tetragonal LaPtGe$_2$Si (I4mm) | OFR2 | mean atomic volume 19.3 Å^3/atom
Ga2Al4P3Sb3 (Pmm2) | r2SCAN meta-GGA | harmonic mean of the directional hole effective masses 0.220 m_0 | energy measured from that of the P$\bar{4}$m2 ordering with an unlike-pair fraction of 22% 0.574 meV/atom
Rb2LaBiS4 (P2/m) | MGGAC | harmonic mean of the directional hole effective masses 0.768 m_0
hexagonal PtAu$_5$ (P$\bar{6}$2m) | PET-MAD-S 1.6 (machine-learned potential) | mean atomic volume 17.4 Å^3/atom
monoclinic Tl$_2$SiS$_3$ (C2/m) | DFT (PBEsol) (remark: without LO-TO splitting) | maximum zone-center phonon frequency (no LO-TO splitting) 552 cm-1
tetragonal AgTlCoCl$_4$ (I$\bar{4}$), parallel spin alignment | DFT (PBEsol) | mean atomic volume 29.5 Å^3/atom
Pd8SbP2 (C2/m), +0.75% biaxial strain in the (100) plane | HSE06 hybrid DFT | density of states within about 0.4 eV of the Fermi energy 0.299 states/eV per atom
orthorhombic WRu$_2$Co (Pmm2) | DFT (PBEsol) (remark: without LO-TO splitting) | maximum zone-center phonon frequency (no LO-TO splitting) 237 cm-1
monoclinic Po$_3$AsP (P2/c), (100)-plane biaxial strain: +2.25% | PET-MAD-S 1.6+D3(BJ) (machine-learned potential) | mean atomic volume 30.5 Å^3/atom
trigonal In$_2$Al$_4$As$_5$Bi (P3m1) | r2SCAN meta-GGA | ρ 4.887 g/cm3 | average nearest-neighbor distance 2.516 Å | length of lattice vector a 4.178 Å | c 20.71 Å | average distance from the Bi site to its 4 nearest neighbors 2.670 Å
monoclinic Pd$_2$Cu$_2$Ag$_3$ (Cm), (010)-plane biaxial strain: +2% | EAM (force field) | energy difference ΔE with respect to the unstrained lattice 2.669 meV/atom | mean in-plane normal stress in the tension-positive convention 1.271 GPa
orthorhombic Mg$_2$Pb$_3$S$_4$Se (Imm2) | PET-OMAD-S (machine-learned potential) | mean atomic volume 30.1 Å^3/atom
tetragonal BaVCoP$_2$ (I$\bar{4}$m2), P = 6 GPa | r2SCAN meta-GGA | density of states within about 0.2 eV of the Fermi energy 0.614 states/eV per atom | spin polarisation near the Fermi level -21.83 % | largest on-site spin moment 1.204 μ_B
tetragonal MgY$_3$Sn$_2$ (P4/mmm) | DFT (PBEsol) | density of states within about 0.2 eV of the Fermi energy 0.679 states/eV per atom
triclinic NaMnO$_2$ (P$\bar{1}$) | PBE0 | largest on-site spin moment 3.720 μ_B; vs measured: ordered moment = 2.92 μB (for Mn, neutron powder diffraction)
tetragonal Cs$_2$SnCl$_2$At$_2$ (I4/mmm) | SCAN | E$_{form}$ -1.56 eV per atom
CO2 (R-3m), at 1 GPa | PBEsol+D4 | mean atomic volume 13.3 Å^3/atom; vs measured: CO2 (Pa-3) at ambient pressure: volume = 14.82 Å³/atom (150 K, diffraction)
tetragonal CdSc$_2$O$_4$ (P$\bar{4}$2m) | TM | effective mass of electrons 0.46 m_0
tetragonal Ag$_2$TlSe$_2$ (I4/mmm) | r2SCAN meta-GGA | ρ 7.810 g/cm3 | average nearest-neighbor distance 2.856 Å | length of lattice vector a 4.116 Å | c 14.51 Å | average distance from the Ag site to its 8 nearest neighbors 2.808 Å
monoclinic ordered MoTe$_{1.75}$Se$_{0.25}$ (Cm) | r2SCAN+rVV10 | shortest center-to-vertex distance in the Te coordination polyhedron 2.716 Å | longest Te bond length in the first coordination shell 2.736 Å
CaCu2Al (R-3m), on the lattice of BaCu2Al | DFT (PBEsol) | incompressibility 30 GPa
ZrRe2Pd9 (P4/mmm) | PBEsol+SOC (remark: doubtful) | density of states within about 0.4 eV of the Fermi energy 0.930 states/eV per atom | largest on-site spin moment 0.924 μ_B | maximum on-site orbital magnetic moment (absolute value) 0.042 μ_B
tetragonal HfPdFeGa (I$\bar{4}$m2), [001]–[110] shear strain: +3.6% | DFT (PBEsol) | average nearest-neighbor distance 2.632 Å | shortest center-to-vertex distance in the Ga coordination polyhedron 2.620 Å | longest Ga bond length in the first coordination shell 2.727 Å
cubic Pb (Im$\bar{3}$m), under uniaxial strain of -0.5% in the [001] direction | r2SCAN meta-GGA | density of states within about 0.2 eV of the Fermi energy 0.571 states/eV per atom | mean Fermi velocity ⟨v$_F$⟩ 13.59 10⁵ m/s | energy difference ΔE with respect to the unstrained lattice -0.203 meV/atom | stress along the uniaxial loading direction (positive for tension) 0.307 GPa